Computed values

Task: estimate the r2SCAN+U with the gap of HSE06, with independent particles result for MgFeCrO4 (No. 91).
Answer: film's extinction coefficient k at 365 nm 0.08 and film's refractive index n at 365 nm 2.51

Task: estimate the Boltzmann equation in PET-OMat, on a structure that the potential relaxed and DFT didn't result for zinc gallium oxide (ZnGa2O4) (No. 227) (temperature: 300).
Answer: mean lattice thermal conductivity at 300 K by the Boltzmann equation in a learned potential 18.53 W/(m K), lattice thermal conductivity in its best direction at 300 K by the Boltzmann equation in a learned potential 18.53 W/(m K), lattice thermal conductivity in its worst direction at 300 K by the Boltzmann equation in a learned potential 18.53 W/(m K), ratio of the best direction's lattice thermal conductivity to the worst's at 300 K by the Boltzmann equation in a learned potential 1.00, mean lattice thermal conductivity with one isotope of each element at 300 K by the Boltzmann equation in a learned potential 18.78 W/(m K) and mean width of the phonons, as a share of their frequency, at 300 K by the Boltzmann equation in a learned potential 1.70 %
When it is measured, the thermal conductivity is 19.46 W/(m K) (polycrystal, 295 K).

Task: estimate the r2SCAN meta-GGA result for Zn3TeO6 (C2/c).
Answer: formation energy -1.47 eV per atom

Q: What does r2SCAN meta-GGA give for Y3Ni4B4C3 (No. 139)?
A: The volume is 11.5 Å³ per atom.
When it is measured, the volume is 11.59 Å³/atom (diffraction).

Task: estimate the r2SCAN meta-GGA result for Pt3AuBi8 (No. 148).
Answer: formation energy -0.20 eV per atom

Q: What does r2SCAN meta-GGA give for Sr2SF2 (No. 164)?
A: The density is 3.94 g/cm³, the energy above competing phases is 27 meV/atom and the cohesive energy is 5.16 eV/atom.

Q: What does HSE06 hybrid DFT give for HgSnS (No. 31)?
A: The computed band gap is 1.20 eV.

Task: estimate the HSE06+D3 result for CuGePS (No. 160).
Answer: computed band gap 0.67 eV